At the r2SCAN+rVV10 level, YInSe₂ (space group No. 166) shows a formation energy of -1.50 eV per atom.

At the DFT (r2SCAN) level, HfCoCuAl (space group No. 216) shows a formation energy of -0.41 eV per atom.

According to r2SCAN+U, Sr₁₀Co₂Fe₃Mo₅O₃₀ (space group No. 2) has a formation energy of -2.53 eV per atom.

At the DFT (r2SCAN) level, CuCr₅Se₈ (space group No. 216) shows a formation energy of -0.76 eV per atom.

At the DFT (r2SCAN) level, Mn₁₂SiP₃ (space group No. 1) shows a formation energy of -0.34 eV per atom.

At the r2SCAN+rVV10 level, CsNa₂As (space group No. 59) shows a formation energy of -0.52 eV per atom.

At the DFT (r2SCAN) level, Y2Mg3Pd4 (space group P-3m1) shows a formation energy of -0.68 eV per atom.

At the DFT (r2SCAN) level, Ca₄Pd₃Au (space group No. 25) shows a formation energy of -0.73 eV per atom.

At the r2SCAN+rVV10 level, RbTl₃U₂Te₆ (space group No. 12) shows a formation energy of -0.78 eV per atom.

At the r2SCAN+U+rVV10 level, K₂MoBr₄Cl₂ (space group No. 12) shows a formation energy of -1.41 eV per atom.

According to r2SCAN+rVV10, Cs2Ga6Ge3Te14 (space group P-3m1) has a formation energy of -0.50 eV per atom.

According to DFT (r2SCAN), La₆IrPd₅ (space group No. 71) has a formation energy of -0.77 eV per atom.

According to DFT (r2SCAN), Hf₂InSb₃ (space group No. 115) has a formation energy of -0.42 eV per atom.

According to r2SCAN+rVV10, AgMnTe₃ (space group No. 148) has a formation energy of -0.18 eV per atom.

According to r2SCAN+U, Tl₂Ni(SeO₄)₂·6H₂O (space group No. 14) has a formation energy of -1.07 eV per atom.

According to DFT (r2SCAN), Y₂FeCuC (space group No. 123) has a formation energy of -0.27 eV per atom.

At the DFT (r2SCAN) level, BiRhS₂ (space group No. 166) shows a formation energy of -0.47 eV per atom.

According to r2SCAN+rVV10, TlGeAsTe₃ (space group No. 11) has a formation energy of -0.10 eV per atom.

At the r2SCAN+rVV10 level, ZnMo₆Te₆ (space group No. 5) shows a formation energy of -0.27 eV per atom.

At the DFT (r2SCAN) level, Mn₄Co₃Ru (space group No. 47) shows a formation energy of -0.09 eV per atom.

At the r2SCAN+rVV10 level, Al2SeS2 (space group I41md) shows a formation energy of -1.15 eV per atom.

According to r2SCAN+U, RbK3Mn2F12 (space group P-4m2) has a formation energy of -2.93 eV per atom.

At the DFT (r2SCAN) level, Rb₂AmTe₃O₁₂ (space group No. 166) shows a formation energy of -1.62 eV per atom.

According to DFT (r2SCAN), Y₂GaSi₃ (space group No. 44) has a formation energy of -0.65 eV per atom.

At the DFT (r2SCAN) level, NbMnPd₄ (space group No. 12) shows a formation energy of -0.40 eV per atom.

According to DFT (r2SCAN), Y2RuIr3P4 (space group P-4m2) has a formation energy of -1.13 eV per atom.

At the r2SCAN+rVV10 level, Hg2AsF6 (space group C2/m) shows a formation energy of -1.92 eV per atom.

At the DFT (r2SCAN) level, CaGa₂S₄ (space group No. 70) shows a formation energy of -1.32 eV per atom.

According to DFT (r2SCAN), La2RuAg (space group P4/mmm) has a formation energy of -0.25 eV per atom.

At the r2SCAN+U level, Ba₂CaCuMn₂F₁₄ (space group No. 15) shows a formation energy of -3.35 eV per atom.

According to r2SCAN+U, MoP2O7 (space group P21/c) has a formation energy of -2.34 eV per atom.

Experimentally, PbTiO3 (P4mm) has a formation enthalpy of -1194 kJ/mol (298 K, Kubaschewski's thermochemical tables). According to DFT (r2SCAN), PbTiO₃ (space group No. 15) has a formation energy of -2.50 eV per atom.